DFT results

ordered Mg0.5Zn1.5La (P4/mmm)
functional: HSE06 hybrid DFT
remark: doubtful: it includes the strain energy of another functional's geometry
ΔH_f: -0.22 eV/atom

CoNiZrSi2 (F222), on the lattice of CoPdZrSi2
functional: GGA-PBEsol
electronic DOS in a window of about ±0.4 eV centered on the Fermi energy: 0.714 states/eV per atom
degree of spin polarisation around E_F: 0.09 %
largest single-site spin moment (m_max): 0.245 μ_B

AlB3P3As (Cm)
functional: DFT-LDA
remark: doubtful: it includes the strain energy of another functional's geometry
ΔH_f: -0.13 eV/atom

BiSb3S3Te3 (Imm2), under an applied pressure of 4 GPa
functional: r2SCAN meta-GGA
average volume per atom: 26.1 Å3/atom

V2TaC2 (Cmc2_1)
functional: MS-B86bl
electronic DOS in a window of about ±0.2 eV centered on the Fermi energy: 0.424 states/eV per atom

Ba2Ag4Sn3As (P-4m2)
functional: vdW-DF-cx
calculated energy gap: 0.00 eV

TaW (Cmme), in the unit cell of WMo
functional: SCAN
remark: doubtful
average v_F: 6.533 10⁵ m/s

SnAg2CaSSe3 (P1)
functional: GGA-PBEsol
density ρ: 5.379 g/cm3
average nearest-neighbor distance ⟨d_NN⟩: 2.523 Å
cell parameter a: 6.240 Å
b lattice parameter: 6.332 Å
c lattice constant: 6.335 Å
⟨d_NN⟩ (Sn site, 4-fold coordination): 2.517 Å

Ga2Zn3CdAg2S8 (P1), [010] axis strained uniaxially by -1.5%
functional: HSE06 hybrid DFT
calculated lowest direct bandgap: 2.680 eV

NbLiSe3 (R-3)
functional: GGA-PBEsol
density ρ: 5.222 g/cm3
average nearest-neighbor distance ⟨d_NN⟩: 2.501 Å
cell parameter a: 6.407 Å
c lattice constant: 18.07 Å
⟨d_NN⟩ (Se site, 4-fold coordination): 2.607 Å

CrLa2MgO6 (R-3)
functional: WC
electronic DOS in a window of about ±0.2 eV centered on the Fermi energy: 0.529 states/eV per atom
degree of spin polarisation around E_F: 100 %
largest single-site spin moment (m_max): 1.732 μ_B

Ga3Ag7 (C2/m)
functional: GGA-PBEsol
average volume per atom: 16.4 Å3/atom

IrRb2Cl2Br4 (I4/mmm), in the unit cell of Cs2IrCl2Br4
functional: GGA-PBEsol
calculated energy gap: 0.00 eV

hexagonal FeGe (P6/mmm), -3% uniaxial strain along [0001]
functional: MACE-MPA-0 (machine-learned potential)
average volume per atom: 13.9 Å3/atom
observed: unstrained FeGe (P213): volume 12.89 Å³/atom (diffraction)

TiLa3O4Cl5 (Pnma), ε_biax = -3% in the (100) plane, all other strains zero
functional: HSE06 hybrid DFT
electron effective mass m*: 1.87 mₑ

SnFeSi2 (Cmcm)
functional: revTPSS
remark: doubtful: it includes the strain energy of another functional's geometry
ΔH_f: -0.12 eV/atom